First-principles data

Formula, Space group, System, Method, Remark, Result, experiment
NpBi, "Fm-3m, #225", -, MS-PBEl, -, maximum local spin moment 3.831 Bohr magnetons, ordered moment 2.42 μB (for Np)
InMnI3, "C2/m, #12", -, HSE06 hybrid DFT, -, maximum local spin moment 4.505 Bohr magnetons, -
SrCrO2, "P4/mmm, #123", -1% (100) biaxial strain, HSE06 hybrid DFT, -, maximum local spin moment 3.426 Bohr magnetons; strain-induced change in total energy 2.348 meV/atom; average of the two in-plane principal stresses (tension taken as positive) -2.603 GPa, -
trirutile CuTa2O6, -, -1.5% strain applied along the [110] axis, DFT (PBEsol), -, maximum local spin moment 0.644 Bohr magnetons; strain-induced change in total energy 2.191 meV/atom; uniaxial stress σ (positive in tension) -3.902 GPa, -
YCrO3, Pnma, -, LDA+U, not the ground state, maximum local spin moment 2.792 Bohr magnetons, "ordered moment 2.45 μB (for Cr, at 12 K, by neutron diffraction, on a powder)"
Li2UTe3, "C2/m, #12", -, r2SCAN meta-GGA, -, maximum local spin moment 2.253 Bohr magnetons, -
Ba2FeF6, "I4/mmm, #139", "AFM, alternating (110) planes", r2SCAN meta-GGA, -, maximum local spin moment 3.645 Bohr magnetons; energy difference E − E(FM start) -48.78 meV per Fe atom, "Ba2FeF6 (I4/mmm): ordered moment 3.46 μB (for Fe, 4.2 K)"
Li3UO4, "I4/mmm, #139", -, r2SCAN meta-GGA, -, maximum local spin moment 1.088 Bohr magnetons, -
GdOH, "R-3m, #166", +3% (0001) biaxial strain, DD-r2SCANH, -, maximum local spin moment 6.802 Bohr magnetons, -
Nb4Mn4As7, "Fmm2, #42", -, DFT (PBE), -, maximum local spin moment 2.150 Bohr magnetons, -
Eu2H3I, "P-3m1, #164", -, PBEsol+U, -, maximum local spin moment 6.729 Bohr magnetons, -
CuSiF6, "P-1, #2", -, PBE0-1/3, -, maximum local spin moment 0.889 Bohr magnetons, -
Tl4MnSnF12, "R-3m, #166", pressure: 6 GPa, HSE06 hybrid DFT, -, maximum local spin moment 2.845 Bohr magnetons, -
LiLa2FeO6, R-3, -, PBEsol+SOC, not the ground state, maximum local spin moment 2.280 Bohr magnetons; largest magnitude of the atomic orbital moment μ_L 0.001 Bohr magnetons, -
Pb2FeMoO6, Fm-3m, on the lattice of Ba2FeMoO6, HSE06 hybrid DFT, doubtful, maximum local spin moment 4.077 Bohr magnetons, -
Gd2MoO6, "I-42m, #121", -, PBEsol+SOC, -, maximum local spin moment 6.741 Bohr magnetons; largest magnitude of the atomic orbital moment μ_L 0.017 Bohr magnetons, -
TbNiBi, F-43m, -, HISS, -, maximum local spin moment 6.037 Bohr magnetons, -
MgMnF6, "R-3, #148", pressure: 10 GPa, DFT (PBEsol), -, maximum local spin moment 2.668 Bohr magnetons, -
Cu2MnGa, "Fm-3m, #225", noncollinear tetrahedral spin configuration, DFT (PBEsol), -, maximum local spin moment 3.398 Bohr magnetons; energy relative to the solution from a ferromagnetic initial guess 90.42 meV per Mn atom, -
CrSCl, "P3m1, #156", -, SCAN0, -, maximum local spin moment 3.111 Bohr magnetons, -
LiCrO2, C2/m, +1.5% biaxial strain in the (001) plane, LDA+U, -, maximum local spin moment 2.795 Bohr magnetons, "unstrained LiCrO2 (R-3m): ordered moment 2.68 μB (for Cr, neutron diffraction)"
Mn2GeBr6, "P-31c, #163", -, r2SCAN meta-GGA, -, maximum local spin moment 4.409 Bohr magnetons, -
FeGe2F6, P-1, -1% biaxial strain in the (001) plane, HSE06 hybrid DFT, -, maximum local spin moment 3.740 Bohr magnetons, -
NaTbO2, I41/amd, -, r2SCAN meta-GGA, -, maximum local spin moment 5.813 Bohr magnetons, -